{"compound": "orthorhombic CdS5", "space_group": "Pmn2_1", "method": "HSE06@PBE", "calculated minimum direct band gap [eV]": 1.764}
{"compound": "hexagonal silica", "space_group": "P6_322", "system": "(11-20) in-plane biaxial strain of +0.75%", "expt.": "unstrained SiO2 (P42/mnm): optical gap 8.75 eV (single crystal, 290 K, optical absorption threshold)", "method": "PBE+D3", "calculated minimum direct band gap [eV]": 5.459}